Computed values

Al₄LaTi₂ in I4/mmm by PBEsol (remark: without LO-TO splitting) -> highest zone-center phonon frequency 286 cm-1
GaInS₃ in Cmc2₁, (010) biaxial strain, ε = -1.5% by r2SCAN+D3(BJ) -> calculated smallest direct gap 2.628 eV; vs lab value: unstrained GaInS3 (P61): band gap 2.73 eV (imaging spectroscopic ellipsometry)
Ag₃FS in R3 by AK13 -> mean electron effective mass 0.38 m_e
Ag₃CaSr₂ in P4/mmm by LDA -> density of states within about 0.2 eV of the Fermi level 0.784 states/eV per atom
Al₃Ir in P2/c, using the AgAl₃ cell parameters by rev-vdW-DF2 -> calculated band gap 0.00 eV
BiBrCa₄Te₂ in I4/mmm by BEEF-vdW -> volume 33.6 Å³/atom
ordered Hf₀.₅Zr₀.₅SeTe in C2/m, under biaxial strain of -2.4% in the (100) plane, other dimensions fixed by rVV10 -> density of states within about 0.2 eV of the Fermi level 0.207 states/eV per atom, energy relative to the unstrained cell 10.93 meV/atom, mean in-plane stress, positive in tension -2.618 GPa
CoIrLaO₆ in P312 by MACE-MPA-0 (machine-learned potential) (remark: without LO-TO splitting) -> highest zone-center phonon frequency 618 cm-1
Ga3AlP4 in R3m, -1.6% uniaxial strain along [0001] by GFN1-xTB (tight binding) -> energy relative to the unstrained cell 2.168 meV/atom, uniaxial stress, positive in tension -1.971 GPa
CaSbSc in P4/nmm by PET-OMAD-S (machine-learned potential) -> formation energy -0.88 eV/atom
Hf₂PtV₃ in R-3m by MACE-MPA-0 (machine-learned potential) -> volume 16.4 Å³/atom
NbNi in Cmcm by r²SCAN -> volume 14.3 Å³/atom
HfN₄NbV₂ in P3m1 by r2SCAN+rVV10 (remark: doubtful: the average over energy may be far from the value at the Fermi level itself, and can even change the other way) -> density of states within about 0.2 eV of the Fermi level 0.264 states/eV per atom
Hf₂S₃Ti in P-62c by PET-OMAD-S (machine-learned potential) -> volume 16.0 Å³/atom
Zr4CN in Cmmm, +2% biaxial strain in the (010) plane, other dimensions held by PBEsol -> density of states within about 0.2 eV of the Fermi level 0.631 states/eV per atom, energy relative to the unstrained cell 16.56 meV/atom, mean in-plane stress, positive in tension 7.877 GPa
ZrAu in P4/nmm by AM05 -> calculated band gap 0.00 eV
AsCaHZn in R-3m by r²SCAN -> volume 17.8 Å³/atom
scheelite-type yttrium orthovanadate, under uniaxial strain of -2% in the [001] direction by r²SCAN -> mean transverse strain 0.557 %
AsGa₃In₃Sb₅ in P3m1 by PBEsol -> volume 30.5 Å³/atom
AlN₂Y in P3m1, under uniaxial strain of -1.5% in the [1-100] direction by r²SCAN -> volume 14.2 Å³/atom
ordered La₂Ti₂Si₀.₅Ge₀.₅O₉ in Cm by HISS -> calculated band gap 5.16 eV
Ge₂PbSi₈Sn in P1, under biaxial strain of +2.4% in the (010) plane, other dimensions fixed by PBEsol -> lowest optical phonon at the zone centre (negative if imaginary) 57.68 cm⁻¹
Ti2AlSiGe in Imm2, on the lattice of Hf2AlSiGe by PBEsol -> density of states within about 0.2 eV of the Fermi level 0.677 states/eV per atom
Ta2Nb3VN6 in P-6m2 by PBEsol -> phonon-limited resistivity at 300 K 24.0 μΩ cm
LuNaSe₂ in R-3m by r²SCAN (remark: without LO-TO splitting) -> highest zone-center phonon frequency 190 cm-1
MgPt₆Si in P4/mmm by MACE-MPA-0 (machine-learned potential) -> formation energy -0.49 eV/atom
Cu₄InSc in F-43m, under uniaxial strain of +2.4% in the [001] direction by PBEsol -> lowest optical phonon at the zone centre (negative if imaginary) 101.6 cm⁻¹
Ta3Pd2Zn in P4mm by PBEsol -> bulk modulus 202 GPa
monoclinic gallium(III) oxide by mBEEF -> calculated band gap 2.93 eV; vs lab value: band gap 4.9 eV (monoclinic)
FeNbRuSc in F-43m by HSE06 -> lowest optical phonon at the zone centre (negative if imaginary) 201.9 cm⁻¹
Au₂Mn in I4/mmm by r2SCAN+rVV10 -> formation energy -0.32 eV/atom
Zr4Ti4SiGe3 in I4mm by PET-OMAD-S (machine-learned potential) -> bulk modulus 119 GPa